{"compound": "AgSeO3", "space_group": "P-1", "method": "vdW-DF3-opt2", "calculated E_g [eV]": 0.15}
{"compound": "tetragonal Sc4Y", "space_group": "I4/m, no. 87", "system": "(110) facet, thickness t = 5.2 Å", "method": "HSE06", "calculated E_g [eV]": 0.00}
{"compound": "orthorhombic InZr4Sc", "space_group": "Cmmm, no. 65", "system": "(010) facet, thickness t = 14.1 Å", "method": "HISS", "calculated E_g [eV]": 0.00}
{"compound": "NiCdF4", "system": "slab cut parallel to the (010) plane, ~10 Å slab cut parallel to {110} of the tetragonal parent structure, with Cl occupying the outermost F sites", "method": "HSEsol", "calculated E_g [eV]": 2.62}
{"compound": "orthorhombic PbCa2O4", "space_group": "Fmmm, no. 69", "method": "r2SCAN+rVV10", "calculated E_g [eV]": 2.05, "lab value": "PbCa2O4 (Pbam): optical gap 2.94 eV (from a Tauc plot, at an unstated temperature, by diffuse reflectance, on a powder)"}
{"compound": "tetragonal ordered CdSe0.6Te0.4", "space_group": "I-4m2, no. 119", "system": "(100) facet, thickness t = 8.8 Å", "method": "rMS-RPBEl", "calculated E_g [eV]": 1.46, "lab value": "CdSe0.6Te0.4 (hexagonal, P63mc): band gap 1.55 eV (film, optical absorption)"}
{"compound": "trigonal Co2IrTi3", "space_group": "P-3m1, no. 164", "method": "r2SCAN", "calculated E_g [eV]": 0.00}
{"compound": "trigonal Al2Ni2Se5", "space_group": "P-3m1, no. 164", "system": "nanosheet, layer number N = 1", "method": "r2SCAN", "remark": "not the ground state; doubtful", "calculated E_g [eV]": 0.00}